SiO2 [P-3m1] was studied in DFT-LDA, where its lowest zone-center optical phonon frequency (negative if imaginary) equals 565.8 cm^-1.
Within optB88-vdW, KAgCdSeS [P-1] is found to have a heat of formation of -0.8 eV per atom.
Within GGA-PBEsol, ScCuOSe [P4/nmm] is found to have a Hill shear modulus of 40.33 GPa, a VRH-averaged elastic modulus E of 106.9 GPa, a second-order elastic constant C11 of 199.4 GPa, a second-order elastic constant C12 of 70.93 GPa and a second-order elastic constant C13 of 62.33 GPa.
Within r²SCAN+rVV10, Sn2OBr2 [C2/m] is found to have a V/N of 29 Å^3/atom.
Within TM, Li4HF3 [Pm-3m] (+2.25% shear strain between [110] and [001]) is found to have a calculated lowest direct band-gap energy E_dir of 7.258 eV.
Within r2SCAN meta-GGA, In2AlGaS4 [P1] (on the lattice of In2AlGaSe4) (remark: without LO-TO splitting) is found to have an ω_max(Γ) of 417 cm^-1.
CoCuCrS4 [P222] was studied in r²SCAN+rVV10 (remark: doubtful), where its calculated band gap equals 0.0 eV.
Within WC, LiRh2NiC [P4/mmm] (on the lattice of MgRh2NiC) is found to have a N(E) within ~0.2 eV of EF of 0.874 states/eV per atom and a largest single-site spin moment (m_max) of 0.000 μB.
Ge [P43212] was studied in LAK, where its V/N equals 23 Å^3/atom. Experiment gives it a volume of 20.45 Å³/atom (diffraction).
Hf2CB [I41/amd] was studied in SevenNet-l3i5 (machine-learned potential), where its second-order elastic constant C44 equals 93.75 GPa, its νH equals 0.242, its isotropic aggregate VP equals 5.751 km s⁻¹, its speed of sound (shear waves, polycrystal) equals 3.353 km s⁻¹ and its Debye temperature from elastic constants equals 468.1 K.
Ba2CaLaSb2 [P-4m2] was studied in r²SCAN+SOC (remark: doubtful: the average over energy may be far from the value at the Fermi level itself, and can even change the other way), where its N(E) within ~0.2 eV of EF equals 1.395 states/eV per atom.
K5H4Cl [Immm] was studied in GGA-PBEsol (remark: without LO-TO splitting), where its ω_max(Γ) equals 715 cm^-1.
Within GGA-PBEsol, CuZnHgBS4 [I-4] (remark: doubtful) is found to have a static dielectric constant ε0 of 13.
cubic Sr2Si [Fm-3m] (+0.8% biaxial strain in the (001) plane) was studied in HSE06 hybrid DFT, where its calculated lowest direct band-gap energy E_dir equals 0.771 eV.
Within r2SCAN meta-GGA, Ga2AlAsSb2 [P3m1] (+2.25% uniaxial strain along [0001]) is found to have a V/N of 27 Å^3/atom.
Within PBE0-1/3, In2O3 [Pbcn] is found to have a calculated band gap of 4.1 eV. When In2O3 (Ia-3) is measured, the band gap is 2.6 eV (298 K, indirect).